Computed values

Q: What does PET-MAD-S 1.6 (machine-learned potential) give for SiGeO4 (space group I4_1md) (uniaxial strain ∥ [001]: +1%) (remark: without LO-TO splitting)?
A: The highest zone-center phonon is 895 cm-1.

Q: What does PET-MAD-S 1.6+D3(BJ) (machine-learned potential) give for Al4Se3S (space group P3m1) (remark: without LO-TO splitting)?
A: The highest zone-center phonon is 456 cm-1.

Q: What does PET-OMat-S (machine-learned potential) give for Cs4LiFeBr8 (space group P4/mmm) (remark: without LO-TO splitting)?
A: The highest zone-center phonon is 304 cm-1.

Task: estimate the DFT (PBEsol) result for Ni3Sb (space group P6_3/mmc) (+0.5% equibiaxial strain in (0001)) (remark: without LO-TO splitting).
Answer: highest zone-center phonon 268 cm-1

Q: What does PET-OMat-S (machine-learned potential) give for full-Heusler NbFe2Al (space group Fm-3m) (remark: without LO-TO splitting)?
A: The highest zone-center phonon is 333 cm-1.

Q: What does DFT (PBEsol) give for LaCuOSe (space group P4/nmm) (remark: without LO-TO splitting)?
A: The highest zone-center phonon is 437 cm-1.

Q: What does MACE-MPA-0 (machine-learned potential) give for a two-dimensional structure of ScInS3 (remark: without LO-TO splitting)?
A: The highest zone-center phonon is 410 cm-1.

Task: estimate the PET-MAD-S 1.6 (machine-learned potential) result for Ga3Sc2Sb5 (space group Imm2) (remark: without LO-TO splitting).
Answer: highest zone-center phonon 246 cm-1

Q: What does PET-OMat-S (machine-learned potential) give for Mg2TeS (space group P-4m2) (remark: without LO-TO splitting)?
A: The highest zone-center phonon is 292 cm-1.

Q: What does DFT (PBEsol) give for rutile GeO2 (at p = 6 GPa) (remark: without LO-TO splitting)?
A: The highest zone-center phonon is 849 cm-1.
In experiments on GeO2 (rutile, P42/mnm) at ambient pressure, the highest zone-centre phonon is 870 cm⁻¹ (single crystal, nonpolarized backscattering Raman).

Q: What does DFT (PBE) give for cubic BaTiO3 (remark: without LO-TO splitting)?
A: The highest zone-center phonon is 453 cm-1.
In experiments on BaTiO3 (P4mm), the highest zone-centre phonon is 515 cm⁻¹ (single crystal, Raman).

Task: estimate the PET-MAD-S 1.6 (machine-learned potential) result for CdZnO2 (space group P-4m2) (+2.4% (001) biaxial strain, out-of-plane dimension fixed) (remark: without LO-TO splitting).
Answer: highest zone-center phonon 469 cm-1

Q: What does SevenNet-l3i5 (machine-learned potential) give for Ca2TiNbO6 (space group P4/mmm) (remark: without LO-TO splitting)?
A: The highest zone-center phonon is 639 cm-1.

Q: What does PET-OMat-S (machine-learned potential) give for ZrTi2CoSi4 (space group Pm) (remark: without LO-TO splitting)?
A: The highest zone-center phonon is 449 cm-1.

Task: estimate the MACE-MPA-0+D3(BJ) (machine-learned potential) result for Y2ScInN4 (space group P2/m) (-1% equibiaxial strain in (010)) (remark: without LO-TO splitting).
Answer: highest zone-center phonon 582 cm-1

Q: What does DFT (PBEsol) give for CdSiN2 (space group R3m) (remark: without LO-TO splitting)?
A: The highest zone-center phonon is 1061 cm-1.